DFT results

| Crystal | Space group | Theory | Remark | Result | measured |
|---|---|---|---|---|---|
| Hf₄MnRh₃ | P4/mmm, no. 123 | MACE-MPA-0 (machine-learned potential) | - | Voigt–Reuss–Hill shear modulus 51.91 GPa; isotropic Young's modulus in the Voigt–Reuss–Hill (VRH) scheme 140.6 GPa; elastic tensor component C11 222.7 GPa; elastic tensor component C12 123.8 GPa; elastic tensor component C13 136.5 GPa; elastic tensor component C33 208.9 GPa | - |
| Mg₂AuZn₃ | R3̄m, no. 166 | SevenNet-0 (machine-learned potential) | - | Voigt–Reuss–Hill shear modulus 18.31 GPa; isotropic Young's modulus in the Voigt–Reuss–Hill (VRH) scheme 50.90 GPa; elastic tensor component C11 102.5 GPa; elastic tensor component C12 59.98 GPa; elastic tensor component C13 66.50 GPa; elastic tensor component C33 106.7 GPa | - |
| ordered In₀.₅GaAl₀.₅S₃ | C2/c, no. 15 | SevenNet-l3i5+D3(BJ) (machine-learned potential) | - | Voigt–Reuss–Hill shear modulus 28.66 GPa; isotropic Young's modulus in the Voigt–Reuss–Hill (VRH) scheme 75.87 GPa; Poisson's ratio (Voigt–Reuss–Hill average) 0.323; isotropic aggregate V_P 5.312 km s⁻¹; transverse elastic wave velocity in the polycrystal 2.714 km s⁻¹; Debye temperature Θ_D from the average sound velocity 332.4 K | - |
| alpha-copper indium diselenide | - | PET-OMat-S (machine-learned potential) | - | Voigt–Reuss–Hill shear modulus 20.42 GPa; isotropic Young's modulus in the Voigt–Reuss–Hill (VRH) scheme 54.39 GPa; elastic tensor component C11 69.05 GPa; elastic tensor component C12 45.40 GPa; elastic tensor component C13 46.18 GPa; elastic tensor component C33 70.52 GPa | shear modulus = 21.81 GPa (polycrystal, 295 K, from pulse-echo speeds of sound), Young's modulus = 68.8 GPa (chalcopyrite, ultrasound) |
| K2MnHgCl6 | P-1 | PET-OMat-S (machine-learned potential) | not the ground state | Voigt–Reuss–Hill shear modulus 5.76 GPa; isotropic Young's modulus in the Voigt–Reuss–Hill (VRH) scheme 15.45 GPa; Poisson's ratio (Voigt–Reuss–Hill average) 0.341; isotropic aggregate V_P 2.685 km s⁻¹; transverse elastic wave velocity in the polycrystal 1.319 km s⁻¹; Debye temperature Θ_D from the average sound velocity 146.3 K | - |
| MgBeGe₂P₃Sb | P1, no. 1 | SevenNet-l3i5 (machine-learned potential) | - | Voigt–Reuss–Hill shear modulus 22.52 GPa; isotropic Young's modulus in the Voigt–Reuss–Hill (VRH) scheme 60.10 GPa; highest Γ-point phonon frequency of the simulation cell 552.7 cm⁻¹; ΔE_mix vs. C2 Be₂Ge₂P₃Sb and C2 Mg₂Ge₂P₃Sb 35.85 meV/atom; Poisson's ratio (Voigt–Reuss–Hill average) 0.335; isotropic aggregate V_P 4.928 km s⁻¹ | - |
| SbSeBr | P3m1 | MACE-MPA-0+D3(BJ) (machine-learned potential) | - | Voigt–Reuss–Hill shear modulus 9.87 GPa; isotropic Young's modulus in the Voigt–Reuss–Hill (VRH) scheme 25.24 GPa; elastic tensor component C11 47.17 GPa; elastic tensor component C12 22.48 GPa; elastic tensor component C13 8.24 GPa; elastic tensor component C33 20.39 GPa | - |
| LaFe₂PN | Cmcm, no. 63 | SevenNet-l3i5 (machine-learned potential) | - | Voigt–Reuss–Hill shear modulus 61.10 GPa; isotropic Young's modulus in the Voigt–Reuss–Hill (VRH) scheme 158.5 GPa; Poisson's ratio (Voigt–Reuss–Hill average) 0.297; isotropic aggregate V_P 5.453 km s⁻¹; transverse elastic wave velocity in the polycrystal 2.928 km s⁻¹; Debye temperature Θ_D from the average sound velocity 406.1 K | - |
| Ra₂Na₃AgSi₂S₈ | P2, no. 3 | PET-MAD-S 1.6 (machine-learned potential) | - | Voigt–Reuss–Hill shear modulus 16.45 GPa; isotropic Young's modulus in the Voigt–Reuss–Hill (VRH) scheme 43.25 GPa; highest Γ-point phonon frequency of the simulation cell 500.9 cm⁻¹; Poisson's ratio (Voigt–Reuss–Hill average) 0.315; isotropic aggregate V_P 3.963 km s⁻¹; transverse elastic wave velocity in the polycrystal 2.062 km s⁻¹ | - |
| Ca₂MgZnN | P4/mmm, no. 123 | PET-MAD-S 1.6 (machine-learned potential) | - | Voigt–Reuss–Hill shear modulus 36.25 GPa; isotropic Young's modulus in the Voigt–Reuss–Hill (VRH) scheme 88.87 GPa; highest Γ-point phonon frequency of the simulation cell 549.7 cm⁻¹; Poisson's ratio (Voigt–Reuss–Hill average) 0.226; isotropic aggregate V_P 5.844 km s⁻¹; transverse elastic wave velocity in the polycrystal 3.478 km s⁻¹ | - |
| Pd₄Te | P4̄2₁c, no. 114 | SevenNet-l3i5 (machine-learned potential) | - | Voigt–Reuss–Hill shear modulus 23.15 GPa; isotropic Young's modulus in the Voigt–Reuss–Hill (VRH) scheme 65.18 GPa; elastic tensor component C11 148.7 GPa; elastic tensor component C12 102.1 GPa; elastic tensor component C13 108.0 GPa; elastic tensor component C33 131.4 GPa | - |
| FeIr2Ni8 | C2/m | DFT-r2SCAN | doubtful | Voigt–Reuss–Hill shear modulus 108.1 GPa; isotropic Young's modulus in the Voigt–Reuss–Hill (VRH) scheme 281.2 GPa; Poisson's ratio (Voigt–Reuss–Hill average) 0.301; isotropic aggregate V_P 5.623 km s⁻¹; transverse elastic wave velocity in the polycrystal 3.002 km s⁻¹; Debye temperature Θ_D from the average sound velocity 443.0 K | - |
| Mn₃Fe₄Pd₃Ni₄ | P4mm, no. 99 | PET-OMat-S (machine-learned potential) | - | Voigt–Reuss–Hill shear modulus 74.83 GPa; isotropic Young's modulus in the Voigt–Reuss–Hill (VRH) scheme 195.4 GPa; elastic tensor component C11 276.9 GPa; elastic tensor component C12 58.77 GPa; elastic tensor component C13 146.5 GPa; elastic tensor component C33 274.0 GPa | - |
| LaPtBi | P63mc | MACE-MPA-0 (machine-learned potential) | - | Voigt–Reuss–Hill shear modulus 20.16 GPa; isotropic Young's modulus in the Voigt–Reuss–Hill (VRH) scheme 54.68 GPa; elastic tensor component C11 92.32 GPa; elastic tensor component C12 67.01 GPa; elastic tensor component C13 50.89 GPa; elastic tensor component C33 66.96 GPa | - |
| AgInSeSO₈ | Cm, no. 8 | DFT-PBEsol | - | Voigt–Reuss–Hill shear modulus 16.20 GPa; isotropic Young's modulus in the Voigt–Reuss–Hill (VRH) scheme 42.20 GPa; highest Γ-point phonon frequency of the simulation cell 1201 cm⁻¹; ΔE_mix vs. C2/m AgInSe₂O₈ and C2/m AgInS₂O₈ 3.682 meV/atom; isotropic aggregate V_P 3.567 km s⁻¹; transverse elastic wave velocity in the polycrystal 1.899 km s⁻¹ | - |
| NbSe₂H | R3m, no. 160 | r2SCAN+D3(BJ) | - | Voigt–Reuss–Hill shear modulus 34.73 GPa; isotropic Young's modulus in the Voigt–Reuss–Hill (VRH) scheme 85.83 GPa; elastic tensor component C11 205.5 GPa; elastic tensor component C12 59.74 GPa; elastic tensor component C13 10.97 GPa; elastic tensor component C33 47.66 GPa | - |